- L11 PdAg [R-3m]: AM05 density of states N(E) averaged over approximately E_F ± 0.4 eV 0.986 states/eV per atom
- TiCu₃ [Pm3̄m]: WC density of states N(E) averaged over approximately E_F ± 0.4 eV 1.338 states/eV per atom, spin polarization P close to the Fermi level 15.64 %, maximum atom-resolved spin moment 0.568 μ_B
- Rh2Ni4AlGe5 [I4/mmm]: HSE06 hybrid DFT density of states N(E) averaged over approximately E_F ± 0.4 eV 0.379 states/eV per atom
- BaAu₅ [P6/mmm]: DFT (PBEsol) density of states N(E) averaged over approximately E_F ± 0.4 eV 0.407 states/eV per atom, frequency of the highest optical mode at Γ in the computed cell 169.3 1/cm
- LiPd₂Ni₉ [P3̄m1]: r2SCAN meta-GGA density of states N(E) averaged over approximately E_F ± 0.4 eV 0.870 states/eV per atom, spin polarization P close to the Fermi level -66.94 %, maximum atom-resolved spin moment 0.788 μ_B
- CoPtAl₂ [P2₁]: DFT-LDA density of states N(E) averaged over approximately E_F ± 0.4 eV 0.714 states/eV per atom, maximum atom-resolved spin moment 0.000 μ_B
- spinel MgV₂O₄ [Fd3̄m], under biaxial strain of +3% in the (001) plane: optB88-vdW (remark: not the ground state) density of states N(E) averaged over approximately E_F ± 0.4 eV 0.570 states/eV per atom, spin polarization P close to the Fermi level 84.29 %, maximum atom-resolved spin moment 1.781 μ_B [expt.: MgV2O4 (Fd-3m): ordered moment = 0.47 μB (for V, the component along c, at a low temperature, by neutron diffraction, on a single crystal)]
- Ca₄Au₄Bi₃As [Imm2]: BLYP density of states N(E) averaged over approximately E_F ± 0.4 eV 0.209 states/eV per atom
- WMoSi4 [P4/nmm]: HSE06 hybrid DFT density of states N(E) averaged over approximately E_F ± 0.4 eV 0.055 states/eV per atom
- ordered Sn₀.₂₅Ge₁.₇₅C [P3m1]: MS-B86bl density of states N(E) averaged over approximately E_F ± 0.4 eV 0.144 states/eV per atom
- OsAlO₄ [P2₁/c]: PBEsol+SOC density of states N(E) averaged over approximately E_F ± 0.4 eV 0.503 states/eV per atom, maximum atom-resolved spin moment 0.291 μ_B, maximum magnitude of the site-projected orbital moment 0.017 μ_B
- BaTeS₂ [P4mm]: mBEEF density of states N(E) averaged over approximately E_F ± 0.4 eV 0.146 states/eV per atom
- Ta3TiV2N6 [P-6]: DFT (PBEsol) density of states N(E) averaged over approximately E_F ± 0.4 eV 0.170 states/eV per atom, G_VRH 179.4 GPa, Young's modulus (Voigt–Reuss–Hill average) 447.6 GPa, C11 526.6 GPa, C12 220.7 GPa, C13 125.0 GPa
- AuIn₄ [Ccce]: HISS density of states N(E) averaged over approximately E_F ± 0.4 eV 0.330 states/eV per atom
- Ti3MoWAl [I4/mmm]: optB88-vdW density of states N(E) averaged over approximately E_F ± 0.4 eV 1.020 states/eV per atom
- ordered Sn₀.₂₅Ge₁.₇₅Pb [P3m1]: HSE06 hybrid DFT (remark: doubtful) density of states N(E) averaged over approximately E_F ± 0.4 eV 0.166 states/eV per atom
- HfNb₅N₆ [P6̄m2]: r2SCAN meta-GGA density of states N(E) averaged over approximately E_F ± 0.4 eV 0.224 states/eV per atom
- Ga₃NSb₂ [Pmm2]: r2SCAN meta-GGA density of states N(E) averaged over approximately E_F ± 0.4 eV 0.166 states/eV per atom
- MgMnGe [P4/nmm]: HSE06 hybrid DFT density of states N(E) averaged over approximately E_F ± 0.4 eV 0.268 states/eV per atom, spin polarization P close to the Fermi level -17.86 %, frequency of the highest optical mode at Γ in the computed cell 252.2 1/cm, maximum atom-resolved spin moment 4.275 μ_B [expt.: ordered moment = 3.3 μB (powder, for Mn, 2 K, neutron diffraction)]
- BaZnSn [Cmcm]: r2SCAN meta-GGA density of states N(E) averaged over approximately E_F ± 0.4 eV 0.286 states/eV per atom
- MnPt [P4/mmm]: DFT-LDA density of states N(E) averaged over approximately E_F ± 0.4 eV 0.800 states/eV per atom, maximum atom-resolved spin moment 2.994 μ_B [expt.: ordered moment = 4.3 μB (for Mn, atomically ordered)]
- rock-salt VC [Fm-3m]: HSE06 hybrid DFT density of states N(E) averaged over approximately E_F ± 0.4 eV 0.381 states/eV per atom
- TiTaSi [I4/mmm]: r2SCAN meta-GGA density of states N(E) averaged over approximately E_F ± 0.4 eV 0.554 states/eV per atom, frequency of the highest optical mode at Γ in the computed cell 384.1 1/cm
- LaEuPo₂ [P4/mmm]: r2SCAN meta-GGA density of states N(E) averaged over approximately E_F ± 0.4 eV 0.571 states/eV per atom, spin polarization P close to the Fermi level 18.57 %, frequency of the highest optical mode at Γ in the computed cell 123.1 1/cm, maximum atom-resolved spin moment 6.965 μ_B